First-principles data

crystal & space group & system & theory & remark & volume [Å³/atom] & observed \\
\hline
Ca2ZnNSb & P21/m & +1% biaxial strain in the (100) plane & DFT-PBEsol & - & 21.6 & - \\
MnP-type ruthenium monophosphide & - & external pressure of 12 GPa & PET-OMat-S (machine-learned potential) & - & 12.9 & - \\
Sb$_{3}$Ga$_{2}$P$_{2}$As$_{3}$ & Cm & - & SevenNet-0 (machine-learned potential) & doubtful: it relaxed to a cell whose proportions differ from the given one's by over 8% & 26.9 & - \\
SiS2 & Pa-3 & - & rev-vdW-DF2 & - & 15.8 & SiS2 (I-42d): volume 21.34 Å³/atom (diffraction) \\
NaCuSe & P63/mmc & - & PET-OMAD-S (machine-learned potential) & - & 19.8 & NaCuSe (P4/nmm): volume 19.11 Å³/atom (diffraction) \\
AlB$_{4}$N$_{5}$ & I$\bar{4}$m2 & (100)-plane biaxial strain: -0.5% & PET-MAD-S 1.6+D3(BJ) (machine-learned potential) & - & 6.6 & - \\
GeSiC$_{2}$ & P3m1 & - & DFT-PBEsol & - & 11.4 & - \\
ScNb$_{3}$C$_{2}$P$_{2}$ & P3m1 & - & DFT-r2SCAN & - & 14.0 & - \\
diniobium carbide & P$\bar{3}$m1 & (11$\bar{2}$0)-plane biaxial strain: -1% & vdW-DF2 & - & 14.7 & - \\
HfFeNi$_{6}$ & P4/mmm & +1% uniaxial deformation along [001] & DFT-PBEsol & - & 11.6 & - \\
CuSc$_{2}$AlO$_{5}$ & P3m1 & - & r²SCAN+rVV10 & - & 11.4 & - \\
Hf$_{5}$Cd$_{3}$ & P4/mmm & - & DFT-PBEsol & - & 20.7 & - \\
Br & Fmmm & - & rev-vdW-DF2 & doubtful: it relaxed to a cell whose proportions differ from the given one's by over 8% & 32.7 & Br (Cmce): volume 31.89 Å³/atom (5 K, diffraction) \\
Pt$_{4}$MgGa$_{5}$ & Cm & +1% uniaxial deformation along [001] & HSEsol & - & 16.2 & - \\
AlB2-type niobium diboride & P6/mmm & - & DFT (LDA) & - & 9.1 & - \\
In$_{2}$NP & P4/nmm & external pressure of 2 GPa & DFT-PBEsol & - & 17.4 & - \\